Computed values

We ran r²SCAN on AuPd5 (P4/mmm, #123) and found that its volume is 15.3 Å³/atom.

We ran r²SCAN+D3(BJ) on GaIn3Te2Se2 (Pm, #6) and found that its volume is 31.6 Å³/atom.

We ran PET-MAD-S 1.6 (machine-learned potential) on TiV2Ag2S6 (C2/m, #12) and found that its volume is 19.7 Å³/atom.

When CuKS (Pnma, #62) is calculated with r²SCAN, the volume is 29.4 Å³/atom.

When W4V4Hf (Imm2, #44) is calculated with PET-MAD-S 1.6 (machine-learned potential), the volume is 15.4 Å³/atom.

We ran GGA-PBEsol on Mg2ZrAgAuGa2 (P2/m) and found that its volume is 18.6 Å³/atom.

When LiNbO3-type zinc metatitanate (R3c, #161) is calculated with r²SCAN, the volume is 10.3 Å³/atom.

We ran r²SCAN+D3(BJ) on GeSeTe (C2/m, #12) and found that its volume is 29.2 Å³/atom.

When ScSiSe3 (R-3) is calculated with MACE-MPA-0+D3(BJ) (machine-learned potential), the volume is 23.4 Å³/atom.

We ran HSE06 on Pd2PtTi (P4/mmm, #123) and found that its volume is 14.7 Å³/atom.

We ran GGA-PBEsol on AlRuCaBaO6 (F-43m, #216) (remark: not the ground state) and found that its volume is 11.5 Å³/atom.

We ran PET-OMAD-S (machine-learned potential) on ordered Ta0.75Nb0.25S2 (Immm, #71) and found that its volume is 19.5 Å³/atom.

We ran r²SCAN on Cu4Si2TeSe5 (P1, #1) and found that its volume is 21.5 Å³/atom.

When Tl2Pd3Se2 (R-3m, #166) is calculated with HSE06, the volume is 21.2 Å³/atom.

We ran HSE06 on MnTiTe8 (P422, #89) (remark: doubtful: it relaxed to a cell whose proportions differ from the given one's by over 8%) and found that its volume is 30.6 Å³/atom.

We ran WC on SrLiAs (Pnma, #62) and found that its volume is 22.8 Å³/atom. In experiments on it, the volume is 23.13 Å³/atom (295 K, diffraction).

We ran r²SCAN+rVV10 on Cu3Ca2 (P-3m1, #164) and found that its volume is 23.4 Å³/atom.

We ran GGA-PBEsol on Ta2Te2Se (Pm, #6) (remark: doubtful: the cell's symmetry or starting geometry may have kept it from a lower structure) and found that its volume is 24.4 Å³/atom.

When In8Au2Ir2Ca3Sr (Cm, #8) is calculated with r²SCAN, the volume is 23.5 Å³/atom.

When FeCo5Zn2 (I4/mmm) is calculated with GGA-PBEsol, the volume is 11.1 Å³/atom.

We ran r²SCAN on Sc2GaSn3 (I41/amd) and found that its volume is 22.1 Å³/atom.

We ran r²SCAN+rVV10 on Pd4RhY5 (P4/mmm, #123) and found that its volume is 20.8 Å³/atom.

When TaTi3C2N2 (R-3m, #166) is calculated with GGA-PBEsol, the volume is 9.9 Å³/atom.

We ran GGA-PBEsol on SnCu4Pt3 (P-1, #2) and found that its volume is 13.9 Å³/atom.